orthorhombic BaTm2ZnO5 (Pnma); r2SCAN0; static dielectric constant ε0: 17; vs experiment: static permittivity = 16.1 (at 9.9 GHz)
Cs2W3O9(TeO3) (P63); HSE06; static dielectric constant ε0: 21
monoclinic B4C (boron carbide) (Cm); revPBE+D3; static dielectric constant ε0: 8; vs experiment: B4C (rhombohedral, R-3m): static permittivity = 10
rock-salt rubidium fluoride (Fm-3m); r2SCAN+rVV10; static dielectric constant ε0: 6; vs experiment: static permittivity = 6.5 (NaCl structure, 300 K)
montebrasite (LiAl(PO4)(OH)); r2SCAN; static dielectric constant ε0: 7
perovskite dysprosium orthoferrite; PBE+D3; static dielectric constant ε0: 50; vs experiment: static permittivity = 24.2 (along b, 2 K, LCR meter at 27 kHz)
Y3Ga5O12 garnet; r2SCAN; static dielectric constant ε0: 12; vs experiment: static permittivity = 11.56 (ceramic, microwave frequency)
2H-MoSe2 (P63/mmc); PBE; static dielectric constant ε0: 11; vs experiment: static permittivity = 20 (in the basal plane)
LiIO3 (P63); r2SCAN+rVV10; static dielectric constant ε0: 8; vs experiment: static permittivity = 6.6 (for longitudinal-wave transducer element)
jacobsite (manganese ferrite); HSEsol; static dielectric constant ε0: 18; vs experiment: static permittivity = 9.3 (polycrystal, 298 K)
rutile MnF2 (P42/mnm); PBE+U; static dielectric constant ε0: 8
tetragonal BaLa2ZnO5 (I4/mcm); r2SCAN+D3; static dielectric constant ε0: 29; vs experiment: static permittivity = 20.3 (ceramic, at microwave frequency)
thortveitite-type manganese pyrophosphate (C2/m); r2SCAN+U, with HSE06's ε∞; static dielectric constant ε0: 9; vs experiment: static permittivity = 7.34 (powder, microwave dielectric measurement)
rock-salt LiCl (Fm-3m); BLYP; static dielectric constant ε0: 28; vs experiment: static permittivity = 11.95
green phase BaYb2CuO5; B3LYP; static dielectric constant ε0: 20; vs experiment: static permittivity = 7.9 (ceramic, microwave frequency)
antifluorite magnesium germanide; r2SCAN+D3; static dielectric constant ε0: 19; vs experiment: static permittivity = 21.7